Calculated properties

ordered W0.5Mo0.5 [Imma, #74], Imma input geometry | PBEsol | calculated bandgap 0.0 eV
Se [P3221] | HSE06@PBE | calculated bandgap 1.9 eV; vs experimental value: Se (hexagonal, P3121): band gap = 1.74 eV (300 K)
FeCdPBr, two-dimensional structure | LDA (VWN) (remark: not the ground state) | calculated bandgap 0.0 eV
3R-AgInO2, in the unit cell of LuAgO2 | r2SCAN | calculated bandgap 0.6 eV; vs experimental value: unstrained AgInO2 (3-layer polytype, R-3m): band gap = 2.1 eV (powder, diffuse reflectance)
ordered WGe0.5Si1.5 [P2/m, #10] | PBEsol | calculated bandgap 0.0 eV
Pb2ZnCl6 [I4/mmm] | LDA | calculated bandgap 2.0 eV
MoHfTe4 [Pm, #6], in the unit cell of TiMoTe4 | rev-vdW-DF2 | calculated bandgap 0.0 eV
InGaScAlO6 [Cm], +1.5% biaxial strain in the (001) plane, other dimensions held | PBE | calculated bandgap 2.5 eV
zinc-blende ZnS [F-43m], at 6 GPa | HSE06@PBE | calculated bandgap 3.5 eV; vs experimental value: ZnS (β, F-43m) at ambient pressure: band gap = 3.6 eV (0 K)
AlBNP [P-6m2, #187], +2% (0001) biaxial strain, out-of-plane dimension fixed | revPBE+D3(BJ) | calculated bandgap 0.2 eV
3C-SiC [F-43m] | r2SCANh | calculated bandgap 2.3 eV; vs experimental value: band gap = 2.36 eV (3C, approximate)
HfSi2N4 [Cc, #9], under 2 GPa pressure | HSE06@PBE | calculated bandgap 3.2 eV
LaYO3 [P3m1] | GW (G₀W₀@PBE) | calculated bandgap 5.8 eV
K6ZnSe4 [P63mc], at 1.5 GPa | mBJ | calculated bandgap 4.0 eV
Bi2SnTe4 [I-4m2, #119], +0.5% strain applied along the [001] axis | HSEsol | calculated bandgap 0.0 eV
GeSi2N4 [Pm] | optB88-vdW | calculated bandgap 3.9 eV
tungsten disulfide (WS2) [P6_3/mmc, #194], +2.4% (0001) biaxial strain, out-of-plane dimension fixed | GFN1-xTB (tight binding) | calculated bandgap 1.3 eV; vs experimental value: unstrained WS2 (2H, P63/mmc): band gap = 1.3 eV (indirect)
ZrWS4 [P-6m2] | HSE03 | calculated bandgap 0.0 eV
D022 Pd3Ta | optB88-vdW | calculated bandgap 0.0 eV
cristobalite-type boron phosphate [I-4, #82], +1% strain applied along the [100] axis | GW (G₀W₀@PBEsol) | calculated bandgap 10.6 eV
SnRbCsBrI5 [Imm2, #44] | r2SCAN | calculated bandgap 0.3 eV
Bi3SbTe6, two-dimensional structure, in-plane ε_xx = ε_yy = +3% | r2SCAN | calculated bandgap 0.9 eV
bismuth antimonide (BiSb) [P4/mmm, #123], starting from the Pm structure | r2SCAN+SOC | calculated bandgap 0.0 eV
zinc-blende indium arsenide | PBE0 | calculated bandgap 0.5 eV; vs experimental value: band gap = 0.36 eV